Simulation summary

* (11$\bar{2}$0)-oriented Sc$_{2}$BiSe surface (R3m), 7.8 Å thick film: DFT-HSE06 computed band gap 0.25 eV
* Zn$_{2}$SiO$_{4}$ (zinc orthosilicate) (I$\bar{4}$2m): MACE-MPA-0 (machine-learned potential) G$_{H}$ 36.92 GPa, Hill-averaged Young's modulus 98.59 GPa, second-order elastic constant C$_{11}$ 135.4 GPa, second-order elastic constant C$_{12}$ 78.35 GPa, second-order elastic constant C$_{13}$ 86.65 GPa, second-order elastic constant C$_{33}$ 123.7 GPa
* Rh$_{4}$Ni (I4/mmm): DFT-HSE06 density of states N(E) averaged over approximately E$_{F}$ ± 0.2 eV 0.823 states/eV per atom
* V7Ru (I4/mmm), (100) surface, 6.3 Å film: DFT-r2SCAN electron work function 4.83 eV
* (001)-oriented MoRh$_{2}$ surface (Pnma), 4.1 Å thick film: DFT-r2SCAN density of states N(E) averaged over approximately E$_{F}$ ± 0.2 eV 0.958 states/eV per atom
* La6Au3Cd2Cu10Sn9 (C2), middle pair: DFT-PBEsol (remark: doubtful) pair interaction energy (negative = attractive) -0.027 eV
* (100)-oriented PdTi$_{2}$Ge$_{2}$ surface (P4/mbm), 12.8 Å thick film: DFT (LDA) (remark: doubtful: it includes the strain energy of another functional's geometry) surface energy σ 2.09 J m⁻²
* (001)-oriented LaFeSi$_{2}$ surface (Cmcm), 6.0 Å thick film: HSE12s computed band gap 0.00 eV
* TiZrCN (R3m), F substituting for N, substituted fraction x = 1/7: BLYP density of states N(E) averaged over approximately E$_{F}$ ± 0.4 eV 0.317 states/eV per atom
* BaSrSb$_{2}$O$_{7}$ (Amm2): MACE-MPA-0 (machine-learned potential) Debye temperature Θ$_{D}$ from the average sound velocity 375.5 K
* HfZr4In (P2/m): r²SCAN+SOC density of states N(E) averaged over approximately E$_{F}$ ± 0.4 eV 1.080 states/eV per atom
* (0001)-oriented TaW$_{2}$Mo$_{2}$ surface (R$\bar{3}$m), 13.7 Å thick film: DFT-PBEsol density of states N(E) averaged over approximately E$_{F}$ ± 0.2 eV 0.758 states/eV per atom
* NiAs-type magnesium telluride, Rh substituting for Mg, substituted fraction x = 1/18: DFT-HSE06 (remark: doubtful: it includes the strain energy of another functional's geometry) energy of substitution 1.96 eV
* Ti3In2Se6 (C2/m): DFT-PBEsol (remark: without LO-TO splitting) top zone-centre optical mode 321 cm-1
* Ti$_{2}$HfIr$_{2}$CoAl$_{2}$ (P$\bar{4}$m2): DFT-PBEsol density of states N(E) averaged over approximately E$_{F}$ ± 0.4 eV 0.739 states/eV per atom
* Ti$_{4}$Ga$_{3}$ (Cmmm): vdW-DF2 density of states N(E) averaged over approximately E$_{F}$ ± 0.4 eV 0.572 states/eV per atom
* UIr$_{2}$Ge$_{2}$ (P4/nmm): DFT-r2SCAN (remark: not the ground state) density of states N(E) averaged over approximately E$_{F}$ ± 0.2 eV 0.818 states/eV per atom, spin polarization near the Fermi level 53.65 %, largest atomic spin magnetic moment 2.330 Bohr magnetons
* (0001)-oriented MgCoO$_{3}$ surface (R$\bar{3}$), 9.0 Å thick film: PBEsol+DMFT largest screened d-shell local moment in the paramagnetic phase 0.983 Bohr magnetons, instantaneous d-shell moment (maximum over sites) 1.566 Bohr magnetons
* Ir$_{3}$Rh$_{3}$TiAl (Fmmm): PET-OMAD-S (machine-learned potential) volume 13.8 Å³ per atom
* Na3H2I, (100) film, about 9 Å thick (on the ordered crystal's own axes), with Ag for the outermost Na: DFT-r2SCAN CBM depth below vacuum 3.19 eV
* Ba$_{2}$CdPoO$_{6}$ (Fm$\bar{3}$m), N substituting for O, substituted fraction x = 1/24: DFT-PBEsol total spin magnetic moment of the cell 1.074 Bohr magnetons, largest atomic spin magnetic moment 0.712 Bohr magnetons
* Ba$_{5}$Ga$_{2}$Al$_{3}$Sn (P$\bar{6}$m2): v2-sregTM (remark: doubtful) density of states N(E) averaged over approximately E$_{F}$ ± 0.4 eV 0.410 states/eV per atom
* Sn$_{3}$ZnO$_{4}$ (Amm2), two-dimensional structure, 3-layer slab: HISS (remark: doubtful) ionisation energy 4.24 eV
* Tl2ZrF6 (P-3m1), In substituting for Tl, 1 in 6: HSE12s computed largest gap near E$_{F}$ 4.612 eV, computed ε(lowest unoccupied) − ε(highest occupied) 4.612 eV
* triclinic CuWO4 (P-1), Sc substituting for Cu, 1 in 4: r²SCAN0 (remark: not the ground state) total spin magnetic moment of the cell 2 Bohr magnetons, largest atomic spin magnetic moment 0.834 Bohr magnetons
* Pd$_{3}$Mg (Fmmm): DFT-PBEsol volume 15.0 Å³ per atom
* ZnTe (zinc telluride) (F$\bar{4}$3m), Rh substituting for Zn, substituted fraction x = 1/16: DFT-HSE06 (remark: doubtful) computed largest gap near E$_{F}$ 1.141 eV; vs expt.: undoped ZnTe (F-43m): band gap = 2.29 eV (298 K)
* Cs2KIrF6 (Fm-3m), (110) surface, 9.6 Å film: DFT-r2SCAN ionisation energy 4.15 eV
* TiTaMo2 (P4mm): DFT-r2SCAN a 3.158 Å, c-axis length 6.561 Å
* HPN$_{2}$ (P2$_{1}$2$_{1}$2$_{1}$), neutral N vacancy defect (2-fold site), 32-atom simulation cell: DFT-HSE06 mean outward NN displacement Δr around the defect -0.011 Å, maximum host-atom displacement 0.118 Å
* (10$\bar{1}$0)-oriented ZnIr$_{2}$Sn$_{2}$ surface (P$\bar{3}$m1), 11.3 Å thick film: r²SCAN+rVV10 surface energy σ 1.88 J m⁻²
* La$_{3}$PdZn, (110) thin film, thickness: approx. 10 Å, indexing: ordered cell: vdW-DF-C09 density of states N(E) averaged over approximately E$_{F}$ ± 0.2 eV 1.007 states/eV per atom